Formula, Symmetry, Case, Functional, Remark, Result, lab value
LiNbO2, P63/mmc, -, PBEsol+DMFT, -, largest local d moment surviving at long times in the paramagnet 0.000 Bohr magnetons; maximum equal-time d-shell moment 1.511 Bohr magnetons, -
Pd2Cu, #194, -, HSE, -, V/N 14.1 Å^3/atom, -
TiSn, #194, -, GGA-PBEsol, -, V/N 21.4 Å^3/atom, -
MgIn2S4, #82, -, r²SCAN, -, frequency of the highest optical mode at Γ in the computed cell 350.8 cm⁻¹, -
ScV3O4Br4, #42, -, HISS, -, total magnetic moment per atom 0.50 Bohr magnetons per atom, -
MgAg2PbSe4, #121, -, MACE-MPA-0 (machine-learned potential), -, bulk modulus B 42 GPa, -
BaHgF4, P4/mmm, -, HSE12s, -, theoretical band gap 4.61 eV, -
InTe, #160, -3% isotropic strain within the (0001) plane, r2SCAN+D3(BJ), -, E(ε) − E(0) 14.59 meV atom⁻¹; average in-plane stress (tensile positive) -2.247 GPa, -
MoZrCrRu, P4mm, -, GGA-PBEsol, -, V/N 15.1 Å^3/atom, -
Hf4ZrS9Te, #156, -, optB88-vdW, -, V/N 22.8 Å^3/atom, -
BaCaAg2P2, #164, -, HISS+SOC, -, V/N 23.3 Å^3/atom, -
Cs3KAu4, #221, -, HSE, -, V/N 49.4 Å^3/atom, -
In3GaAl2Sb6, #25, -, GW (G0W0 from r2SCAN), -, theoretical minimum direct band gap 0.966 eV, -
SrNiTeO6, P312, -, SevenNet-0+D3(BJ) (machine-learned potential), -, lowest zone-center optical phonon frequency (negative if imaginary) 91.24 cm⁻¹, -
BaSr2CaO4, #65, -2.4% isotropic strain within the (001) plane, B3LYP, -, theoretical band gap 4.61 eV, -
Zn3SnSeTe3, #123, -, HSE, -, lowest zone-center optical phonon frequency (negative if imaginary) -114.1 cm⁻¹, -
GaAs, #194, -, HSE, doubtful: it includes the strain energy of another functional's geometry, ΔHf -0.01 eV atom⁻¹, GaAs (F-43m): formation enthalpy -17 kcal/mol (298 K)
ScAg2Si2, #139, -, HSE, -, ΔHf -0.25 eV atom⁻¹, -
Ti2Au3, #12, -, r²SCAN, -, density of electronic states g(E) within roughly 0.2 eV on either side of the Fermi level 0.733 states/eV per atom; spin polarization ratio near the Fermi energy 18.47 %; highest spin moment of any atom 0.964 Bohr magnetons, -
V3AlC2, P63/mmc, -, PET-MAD-S 1.6 (machine-learned potential), -, ΔHf -0.64 eV atom⁻¹, -
wurtzite ZnO, -, +0.8% isotropic strain within the (10-10) plane, PET-MAD-S 1.6 (machine-learned potential), -, E(ε) − E(0) 0.943 meV atom⁻¹; average in-plane stress (tensile positive) 1.546 GPa, -
SrZrO3, #167, -, GGA-PBEsol, -, V/N 13.7 Å^3/atom, SrZrO3 (Pnma): volume 13.79 Å³/atom (diffraction)
Al3PAs2, #44, -, PET-OMat-S (machine-learned potential), -, ΔHf -0.53 eV atom⁻¹, -
Cs3KI4, #65, -, r²SCAN, doubtful, directionally averaged hole effective mass (harmonic mean) 1.271 m0, -
In2Ga2AlSb5, #119, -, HSE, -, me* 0.04 m0, -
InAl3Sb4, #215, at p = 1 GPa, evGW0@r2SCAN, -, theoretical minimum direct band gap 1.541 eV, -
In4Te3S, #6, -, r²SCAN, doubtful: it relaxed to a cell whose proportions differ from the given one's by over 8%, ΔHf -0.46 eV atom⁻¹, -
Nb3WO8, #221, -, GGA-PBEsol, -, V/N 10.0 Å^3/atom, -
V5Pt, Cmmm, -, PET-OMat-S (machine-learned potential), -, lowest zone-center optical phonon frequency (negative if imaginary) 128.4 cm⁻¹, -
TaMnFeSn, #216, -, LDA, -, lowest zone-center optical phonon frequency (negative if imaginary) 162.0 cm⁻¹, -
ZrNbAs, #139, +1.6% isotropic strain within the (001) plane, PET-OMAD-S (machine-learned potential), -, lowest zone-center optical phonon frequency (negative if imaginary) 97.73 cm⁻¹, -
MgSc2HfN4, #10, "ε_[100] = +3%, uniaxial", r²SCAN, -, "E(ε) − E(0) 11.98 meV atom⁻¹; uniaxial stress (+ tensile, − compressive) 11.12 GPa", -